First-principles data

[DFT (r2SCAN)] LiNH2SO3 (Pca21): mean atomic volume = 10.6 Å3/atom; vs expt.: volume = 10.58 Å³/atom (diffraction)
[DFT (r2SCAN)] NaSr2OsO6 (P21/c): per-atom electron population of the occupied Os(5d) states = 4.8, occupied Os 5d band center relative to the Fermi level = -6.54 eV, per-atom electron population of the occupied O(2p) states = 5.0, occupied O 2p band center relative to the Fermi level = -3.50 eV
[r2SCAN+rVV10] CsRb2BiCl6 (P21/c): mean atomic volume = 35.0 Å3/atom
[r2SCAN+U] CsCuGaF6 (Imma): largest sphere-integrated spin magnetic moment = 0.82 μ_B, splitting between spin-up and spin-down bands averaged over the top 1 eV of filled states = 0.027 eV, average spin splitting in the lowest 1 eV of unoccupied states = 0.012 eV, total energy of the lowest non-AM ordering minus that of the lowest AM ordering = 0.0 meV per magnetic atom
[DFT (r2SCAN)] BaO2 (P21/c): mean atomic volume = 17.6 Å3/atom; vs expt.: BaO2 (I4/mmm): volume = 16.52 Å³/atom (diffraction)
[DFT (r2SCAN)] Y2V2Ge2C (I4/mmm) (remark: metallic, and in good metals electrons carry most of the heat): K/G = 1.34, longitudinal wave speed cL = 6.05 km s⁻¹, vt = 3.70 km s⁻¹, vm = 4.08 km s⁻¹, TD = 467 K, lower limit of lattice thermal conductivity = 1.1 W/m·K
[DFT (r2SCAN)] ScZrAu (Pnma): Zr quadrupolar coupling magnitude = 22.5 MHz, highest-frequency Zr NQR line = 6.74 MHz
[DFT (r2SCAN)] Mn2TiSb (Fm-3m) (remark: metallic, and in good metals electrons carry most of the heat): K/G = 3.29, longitudinal wave speed cL = 4.41 km s⁻¹, vt = 2.05 km s⁻¹, vm = 2.31 km s⁻¹, TD = 273 K, lower limit of lattice thermal conductivity = 0.74 W/m·K